Calculated properties

Formula, Space group, System, Functional, Remark, Calculated energy band gap [eV], lab value
Hf2KN3, #164, -, LDA, -, 1.7, -
RbK3Zn2As2H2, Pm, -2.4% uniaxial strain along [001], GW (G₀W₀@PBEsol), -, 2.5, -
Ir2PdGa, P4/mmm, -, PBEsol, -, 0.0, -
Mg2S4TeZn3, #160, "biaxial ε_∥ = -1.5%, (0001) plane", PBEsol, doubtful: the gap is so narrow that the bands may be crossed or inverted, 0.0, -
AuIn2, P4/mmm, on the lattice of PdIn2, LAK, -, 0.0, "unstrained AuIn2 (Fm-3m): band gap 0 eV (a metal, no gap)"
L12 TiCo3, Pm-3m, -1.2% biaxial strain in the (110) plane, WC, -, 0.0, -
Mn3Pb, #194, -, PBEsol+DMFT, -, 0.0, -
In3AlP4, R3m, -, mBEEF, -, 1.7, "In3AlP4 (alloy, P63mc): band gap 2.05 eV (nanostructure, 300 K, cathodoluminescence)"
AlAsCa4, #123, -, HSE06, -, 0.0, -
magnesium oxide, #225, -, HSE06, -, 6.5, band gap 7.8 eV
Mg2HgZnTe3S, Cm, -, LDA, -, 0.8, -
Hf2Pt3, #139, -, AM05, -, 0.0, -
AuCu2Al, Pmmm, on the lattice of AuCu2Zn, HSE12s+SOC, -, 0.0, -
CdCl6CsTl, #149, "ε_biax = +1.5% in the (0001) plane, all other strains zero", r2SCAN50+SOC, -, 6.4, -
Al2AsIn2P3, #38, -, r2SCAN, -, 1.7, -
Si3Ti2V, #38, under an applied pressure of 4 GPa, HSE06, -, 0.0, -
HfCl3Br, Pmn21, -, TASK, -, 5.6, -
Sb3Sc4Se, #221, -, PBEsol, -, 0.0, -
4H-SiC, P63mc, -, QSGW, -, 3.5, "band gap 3.26 eV (4H, below 5 K)"
LuO4Sb, #13, at the lattice parameters of LuBiO4, HSE06, -, 3.8, -
Ca4OS3, #31, -, DD-RSH-CAM, -, 4.9, -
BaBe2P2, #139, -, HSE12, -, 1.1, -
NaTl2TaO4, Cm, -, PBEsol, -, 2.8, -
CdLi4N2, #166, -, PBEsol, -, 0.6, -
Lu2AsBi, R-3m, on the lattice of La2AsBi, HISS+SOC, -, 0.0, -
Bi2La3Se, #71, -, HSE06, -, 0.0, -
copper(I) tetracyanoborate, #215, -3% axial strain in the [001] direction, EV93, -, 3.2, -
AsGaHRb, #156, -, MS2, -, 1.2, -
Ga3AlN3P, R3m, -, M05, -, 1.7, -
BrClCuLi4N, #44, "biaxial ε_∥ = +0.5%, (010) plane", HSE06, -, 2.5, -
InGa2N3, P3m1, -, HSE06, -, 1.7, -
Ba3O9Sc4, #166, -, SCAN0, -, 6.0, -